DFT results

| Crystal | Symmetry | Case | Theory | Remark | Result | observed |
|---|---|---|---|---|---|---|
| post-perovskite magnesium metagermanate | - | -1% biaxial strain in the (100) plane | r2SCAN | - | lattice constant a 2.816 Å; lattice constant b 9.248 Å; lattice constant c 6.862 Å; density 5.386 g/cm³; mean distance to the nearest neighbour 1.920 Å; shortest distance from O to its first shell of neighbours 1.880 Å | unstrained MgGeO3 (ilmenite, R-3): density = 4.97 g/cm³ |
| Cs2SrSnCl6 | Fm-3m | - | PBEsol | - | hole mass (harmonic mean over directions) 0.728 m_e | - |
| InVSe2 | P-6m2 | +0.75% shear strain between [0001] and [1-100] | HSE06 | without LO-TO splitting | highest zone-center phonon 400 cm-1 | - |
| RbPtO6I | P312 | on the lattice of KPtO6I | PBEsol | - | static dielectric constant 7.0 | - |
| Mg2LaAs2 | P-3m1 | - | PBEsol | - | density of states within about 0.2 eV of the Fermi level 0.376 states/eV per atom; shear modulus (Hill average) 38.89 GPa; Young's modulus (Hill average) 97.48 GPa; elastic constant C11 112.2 GPa; elastic constant C12 41.45 GPa; elastic constant C13 45.15 GPa | - |
| La2CuGaAl6 | P4mm | - | PBEsol | without LO-TO splitting | highest zone-center phonon 351 cm-1 | - |
| iron monoboride | Cmcm | - | r2SCAN | - | formation energy -0.27 eV/atom | FeB (Pnma): formation enthalpy = -71.13 kJ/mol (298 K) |
| C40 CrSi2 | P6222 | at 15 GPa | PBEsol | without LO-TO splitting | highest zone-center phonon 529 cm-1 | CrSi2 (P6222): highest zone-centre phonon = 456 cm⁻¹ (the highest Raman-active mode, at 295 K, by Raman spectroscopy, on a single crystal) |
| In3GaB2P6 | P3m1 | - | PET-OMat-S+D3(BJ) (machine-learned potential) | without LO-TO splitting | highest zone-center phonon 756 cm-1 | - |
| K5PS | P4/mmm | - | PBEsol | without LO-TO splitting | highest zone-center phonon 180 cm-1 | - |
| Ti2N2O | I4/mmm | - | PBEsol | - | elastic constant C33 254.8 GPa; elastic constant C44 28.04 GPa; Poisson's ratio (Hill average) 0.387; longitudinal speed of sound in a polycrystal 8.468 km/s; transverse speed of sound in a polycrystal 3.643 km/s; elastic Debye temperature 509.0 K | - |
| KNa2Au3SbAs | R3m | - | PBEsol+D3 | - | formation energy -0.31 eV/atom | - |
| Ba3Lu4O9 | R3 | -0.75% uniaxial strain along [1-100] | HSE06 | - | calculated band gap 5.02 eV | unstrained Ba3Lu4O9 (R3): band gap = 5.64 eV (powder, diffuse reflectance) |
| Ga3GeSe2 | Immm | - | r2SCAN | - | bulk modulus 65 GPa | - |
| CaZn7O8 | P3m1 | +2.25% biaxial strain in the (10-10) plane | r2SCAN | - | lattice constant c 5.368 Å; density 5.155 g/cm³; mean distance to the nearest neighbour 1.988 Å; shortest distance from Zn to its first shell of neighbours 1.949 Å; longest distance from Zn to its first shell of neighbours 2.024 Å; strain normal to the (10-10) plane -2.722 % | - |
| Ca2Ag3Au | R-3m | - | HSE06 | - | formation energy -0.34 eV/atom | - |